With r2SCAN meta-GGA, we obtain for ScSbS3 (Pnma) a formation enthalpy of -1.3 eV/atom.
Calculations on barium tellurate (P2<sub>1</sub>/c, monoclinic) with r2SCAN meta-GGA yield a K<sub>0</sub> of 56 GPa.
With DD-RSH-CAM with spin-orbit coupling, we obtain for AlSrSiN<sub>3</sub> (P2<sub>1</sub>, monoclinic) a computed bandgap energy of 5.4 eV.
With r2SCAN meta-GGA, we obtain for strontium monosilicide (Pnma, orthorhombic) a mean atomic volume of 28 Å3/atom. In experiments on SrSi (Cmcm), the volume is 27.64 Å³/atom (diffraction).
Calculations on UB4 (P4/mbm) with r2SCAN meta-GGA yield a shear modulus of 189 GPa and a Young's modulus E of 423 GPa. Measurements on it find a shear modulus of 191.6 GPa (polycrystal, resonant ultrasound) and a Young's modulus of 441.3 GPa (293 K).
Calculations on alpha-lithium metaaluminate (R-3m, rhombohedral) with r2SCAN+rVV10 yield a shear modulus of 119 GPa and a Young's modulus E of 286 GPa.
With r2SCAN+rVV10, we obtain for SrSHBr (P6<sub>3</sub>mc, hexagonal) a magnetization M of 0.0 μB per atom.
Calculations on MnBeNaF<sub>5</sub> (P-1, triclinic) with r2SCAN+U yield a computed minimum direct band gap of 4.40 eV.
With RPBE, we obtain for the (11-21) surface of Ni2P (P-62m) a RPBE-calculated carbon adsorption energy ΔE_C* of 2.872 eV, a CH<sub>3</sub> adsorption energy using the revised PBE functional of Hammer, Hansen and Nørskov of 0.51 eV and an energy of adsorption of C minus that of CH<sub>3</sub> using the Hammer–Hansen–Nørskov revised PBE (RPBE) functional of 2.37 eV.
With r2SCAN meta-GGA, we obtain for spinel nickel germanate (gap: HSE06, wavelength: 589, thickness: 500) a computed Kane energy at the minimum direct band gap of 0.00 eV.
Calculations on PtSrGe<sub>2</sub> (Immm, orthorhombic) with r2SCAN meta-GGA yield a K<sub>0</sub> of 90 GPa.
Calculations on W<sub>8</sub>ScLu<sub>7</sub>O<sub>32</sub> (C2, monoclinic) with r2SCAN+U yield a ρ of 9.63 g/cm^3 and an energy relative to competing phases of 15 meV per atom.
Calculations on an interstitial Se atom in Al<sub>3</sub>YN<sub>4</sub> (Cm, monoclinic) with r2SCAN meta-GGA yield a relaxation volume of one Se interstitial of 29.7 Å3 and a M<sub>tot</sub>(host cell + one Se atom) − M<sub>tot</sub>(host cell) of 0.00 μB.
Calculations on C-type thulium disilicate with r2SCAN meta-GGA yield a ρ of 6.08 g/cm^3 and an energy relative to competing phases of -26 meV per atom. When Tm2Si2O7 (C2/m) is measured, the density is 5.91 g/cm³ (type C (monoclinic), powder, X-ray density).
Calculations on Zr3GaC (Cmcm) with DFT (PBEsol) yield a magnetization M of 0.0 μB per atom.
With r2SCAN+rVV10, we obtain for the (100) surface of Ag2GeSeS2 (Imm2) a surface formation energy of 0.4 J m-2.
Calculations on TaZr<sub>2</sub>C<sub>2</sub>(10-1) surface (C2/c, monoclinic) with r2SCAN meta-GGA yield an E<sub>ad</sub> of H using r²SCAN of -0.94 eV, an adsorption energy of OH calculated with the r²SCAN functional of -2.12 eV and a difference in adsorption energy (H minus OH) at the r2SCAN level of 1.18 eV.
Calculations on Ni<sub>6</sub>WTi (P4/mmm, tetragonal) with r2SCAN meta-GGA yield a surface energy weighted by Wulff facet area fractions of 2.68 J m-2, a flatness of the Wulff construction of 1.05, an elongation of the equilibrium crystal shape of 1, a sphericity Ψ of the equilibrium particle shape of 0.95 and an energy of formation of a 5 nm nanocrystal of 0.001 eV/atom.
Calculations on BaZn2(AsO4)2 (P21/c) with r2SCAN+rVV10 yield a formation enthalpy of -1.9 eV/atom.
Calculations on IrPt (R-3m) with r2SCAN+D4 yield a computed bandgap energy of 0.0 eV.
With r2SCAN+U, we obtain for spinel zinc indate (Fd-3m, cubic) a magnetization M of 0.0 μB per atom.
With r2SCAN meta-GGA, we obtain for Fe<sub>4</sub>NbMg (F-43m, cubic) a mean atomic volume of 14 Å3/atom.
Calculations on Sn<sub>4</sub>In<sub>7</sub>Cd<sub>4</sub>CrAs<sub>16</sub> (I-4, tetragonal) with r2SCANh yield a mean atomic volume of 28 Å3/atom.
With r2SCAN+rVV10, we obtain for a neutral vacant W site in WAg<sub>2</sub>Se<sub>4</sub> (I-42m, tetragonal) (in the tungsten-rich limit) a defect formation enthalpy ΔH<sub>f</sub> of 2.8 eV.
Calculations on lithium metasilicate (Cmc2<sub>1</sub>, orthorhombic) with HSE06 hybrid DFT yield a computed minimum direct band gap of 7.56 eV.
With r2SCAN meta-GGA, we obtain for Nd2Fe4Ir13 (R3m) a mean atomic volume of 16 Å3/atom.
Calculations on Ti<sub>3</sub>GeN<sub>2</sub> (P6<sub>3</sub>/mmc, hexagonal) (element: N) with r2SCAN, initial state alone yield a mean initial-state N 1s core-level binding energy of 397.30 eV and a site-to-site spread (max − min) of N 1s binding energies in the initial-state approximation of 0.00 eV.
Calculations on an interstitial B atom in low tridymite (silicon dioxide) (Cc, monoclinic) with r2SCAN meta-GGA yield a relaxation volume of one B interstitial of 28.0 Å3 and a M<sub>tot</sub>(host cell + one B atom) − M<sub>tot</sub>(host cell) of 1 μB.
Calculations on Re<sub>3</sub>Zr<sub>4</sub>(0001) surface (P6/mmm, hexagonal) with r2SCAN meta-GGA yield a surface formation energy of 2.0 J m-2.
Calculations on Pt<sub>2</sub>Te<sub>3</sub> (R-3m, rhombohedral) with rev-vdW-DF2 yield a mean atomic volume of 24 Å3/atom. Measurements on it find a volume of 23.54 Å³/atom (diffraction).
With r2SCAN meta-GGA, we obtain for Nb<sub>2</sub>TaO<sub>6</sub>(100) surface (P4<sub>2</sub>/mnm, tetragonal) (remark: perhaps lowered by a distortion) a surface formation energy of 1.2 J m-2.
With r2SCAN+rVV10, we obtain for HgPbAg<sub>2</sub>Se<sub>3</sub>S(001) surface (Cm, monoclinic) a surface formation energy of 0.3 J m-2.